{"formula": "Br2 Cl3 Cs2 I1 S1", "sg": "Fmm2, No. 42", "xc": "DFT (LDA)", "theoretical energy gap [eV]": 0.91}
{"formula": "Bi2 O6 Se1", "sg": "Ccce, No. 68", "xc": "DFT (r2SCAN)", "low-frequency dielectric constant": 47.0}
{"formula": "Br1 Cl1 K2", "sg": "P-6m2, No. 187", "xc": "DFT (PBEsol)", "highest Γ-point phonon frequency of the simulation cell [cm⁻¹]": 152.2, "alloy formation enthalpy from the P63/mmc parent compounds KCl and KBr [meV/atom]": 9.264}
{"formula": "GeSSe", "sg": "Cc", "xc": "DFT (r2SCAN)", "a-axis lattice constant [Å]": 8.224, "lattice parameter b [Å]": 8.286, "c-axis lattice parameter [Å]": 6.094, "ρ [g/cm3]": 3.868, "mean nearest-neighbour (NN) spacing [Å]": 2.277, "conventional unit cell angle β [°]": 130.6, "measured": "GeSSe (β): density = 3.6 g/cm³ (phase obtained by shock compression)"}
{"formula": "CdY2Ag", "sg": "Fm-3m", "xc": "HSE12s", "theoretical energy gap [eV]": 0.00}
{"formula": "MoIr3", "sg": "P63/mmc", "case": "-1.2% biaxial strain in the (11-20) plane", "xc": "DFT (r2SCAN)", "remark": "without LO-TO splitting", "highest-frequency Γ mode without LO–TO splitting [cm⁻¹]": 233}
{"formula": "Mg2 Pb3 S3 Se2", "sg": "R-3m, No. 166", "case": "biaxial ε_∥ = -1%, (10-10) plane", "xc": "DFT (r2SCAN)", "remark": "without LO-TO splitting", "highest-frequency Γ mode without LO–TO splitting [cm⁻¹]": 305}
{"formula": "monoclinic InSe", "sg": "C2/m, No. 12", "xc": "rev-vdW-DF2", "energy difference ΔE with respect to the R3m phase [meV/atom]": 9.75}
{"formula": "Te2 Ti1", "sg": "Fd-3m, No. 227", "xc": "DFT (r2SCAN)", "average volume per atom [Å^3/atom]": 28.5, "measured": "Te2 Ti1 (P-3m1): volume = 26.76 Å³/atom (diffraction)"}
{"formula": "PtCoO2", "sg": "R-3m", "case": "+3% biaxial strain in the (10-10) plane, other dimensions held", "xc": "r²SCAN+SOC", "theoretical energy gap [eV]": 0.00, "measured": "unstrained PtCoO2 (delafossite 3R, R-3m): band gap = 0 eV (metallic, no gap)"}
{"formula": "Hf1 N6 Nb3 V2", "sg": "P3m1, No. 156", "xc": "PET-OMAD-S (machine-learned potential)", "lowest zone-centre optic mode frequency (negative when imaginary) [cm⁻¹]": 77.33}
{"formula": "Zr2AgAuZn2", "sg": "P-6m2", "case": "at 2.5 GPa", "xc": "DFT (PBEsol)", "average volume per atom [Å^3/atom]": 16.9}
{"formula": "Ca1 Mg3 Zn1", "sg": "I4mm, No. 107", "xc": "SevenNet-0 (machine-learned potential)", "average volume per atom [Å^3/atom]": 25.6}
{"formula": "ZrWN2", "sg": "P-6", "xc": "DFT (PBEsol)", "formation energy per atom [eV/atom]": -1.16}
{"formula": "Ba2STe", "sg": "R3m", "xc": "DFT (PBEsol)", "remark": "without LO-TO splitting", "highest-frequency Γ mode without LO–TO splitting [cm⁻¹]": 202}
{"formula": "Au1 Ba1 Zn2", "sg": "R-3m, No. 166", "xc": "DFT (r2SCAN)", "average volume per atom [Å^3/atom]": 25.0}